{"formula": "RuNi2Ge", "sg": "Fm-3m, #225", "xc": "MACE-MPA-0 (machine-learned potential)", "energy of formation [eV per atom]": 0.09}
{"formula": "La2YAlO6", "sg": "Pm, #6", "xc": "PBE", "energy of formation [eV per atom]": -3.30}
{"formula": "In2GaScN4", "sg": "Pm, #6", "xc": "rVV10", "remark": "doubtful: it includes the strain energy of another functional's geometry", "energy of formation [eV per atom]": -0.51}
{"formula": "TaMoS2Se2", "sg": "P-6m2, #187", "xc": "r2SCAN+D3(BJ)", "energy of formation [eV per atom]": -1.02}
{"formula": "Ti3WIrCu5", "sg": "Amm2, #38", "xc": "PET-MAD-S 1.6 (machine-learned potential)", "energy of formation [eV per atom]": -0.08}
{"formula": "ZnSnO2", "sg": "P4/nmm, #129", "xc": "r2SCAN", "remark": "doubtful: it includes the strain energy of another functional's geometry", "energy of formation [eV per atom]": -1.27}
{"formula": "V2AlC MAX phase", "sg": "P6_3/mmc, #194", "xc": "PBE", "energy of formation [eV per atom]": -0.56, "measured": "formation enthalpy -188 kJ/mol, or -0.488 eV per atom (give or take 0.037, at 298 K, from a reaction's equilibrium temperature)"}
{"formula": "LiSn2C4", "sg": "Amm2", "xc": "PBEsol", "remark": "doubtful: it includes the strain energy of another functional's geometry", "energy of formation [eV per atom]": 0.73}
{"formula": "Ge7Si", "sg": "P3m1, #156", "xc": "LDA", "remark": "doubtful: it includes the strain energy of another functional's geometry", "energy of formation [eV per atom]": 0.02}
{"formula": "Hg3STe2", "sg": "P3m1", "xc": "PET-OMat-S (machine-learned potential)", "energy of formation [eV per atom]": -0.12}
{"formula": "SnHfS2Se2", "case": "atomically thin sheet", "xc": "PBEsol", "energy of formation [eV per atom]": -0.86}
{"formula": "BaLu2Hf", "sg": "P-6m2, #187", "xc": "PBE", "remark": "doubtful: it includes the strain energy of another functional's geometry", "energy of formation [eV per atom]": 0.27}